Computed values

GeO₄Ti (Cmmm), pH: 7 by a Pourbaix diagram (r2SCAN, with tabulated energies of ions and oxides) => thermodynamic driving force for aqueous decomposition at pH 7 and a potential of 1.23 V 0.02 eV/atom, fraction of atoms, not counting oxygen and hydrogen, that pass into solution or the gas phase at pH 7 and a potential of 1.23 V 50 %, volume ratio of oxygen-containing solid products to the parent phase at pH 7 and 1.23 V 0.5
AlSr₂Zn (Amm2), pH: 7 by a Pourbaix diagram (r2SCAN, with tabulated energies of ions and oxides) => thermodynamic driving force for aqueous decomposition at pH 7 and a potential of 1.23 V 6.68 eV/atom, fraction of atoms, not counting oxygen and hydrogen, that pass into solution or the gas phase at pH 7 and a potential of 1.23 V 62 %, volume ratio of oxygen-containing solid products to the parent phase at pH 7 and 1.23 V 0.3